crystal	space group	system	theory	remark	result	experimental value
NaAlSi	P4/nmm	-	PET-OMat-S (machine-learned potential)	-	volume per atom 21.0 Å³/atom	volume = 21.03 Å³/atom (diffraction)
Nb<sub>2</sub>O<sub>5</sub>	P2/m	-3% uniaxial strain along [010]	PBEsol	-	volume per atom 13.4 Å³/atom	unstrained Nb2O5 (C2/c): volume = 11.91 Å³/atom (diffraction)
CaF2-type NiSi<sub>2</sub>	-	-	LDA	without LO-TO splitting	highest-frequency Γ mode without LO–TO splitting 336 cm^-1	-
ScInGeO	R-3m	-	PBEsol	-	volume per atom 18.3 Å³/atom	-
HfTiSi2	Pmmm	-	r²SCAN	-	formation energy -0.46 eV atom⁻¹	-
Fe<sub>2</sub>Au<sub>3</sub>Ni<sub>3</sub>	Pmmm	on the lattice of Fe2Pt3Ni3	LDA	-	magnetization M 0.96 μ_B/atom	-
VNbO4	P21/c	spins alternating (001) planes	PBE	-	magnetization M 0.00 μ_B/atom	-
InVTe<sub>4</sub>	P2/m	+2.25% biaxial strain in the (001) plane, other dimensions held	LDA	-	density of states within about 0.2 eV of the Fermi energy 0.799 states/eV per atom; spin polarisation of the electronic states near the Fermi level 2.42 %; maximum spin magnetic moment on a single atom 0.281 μB	-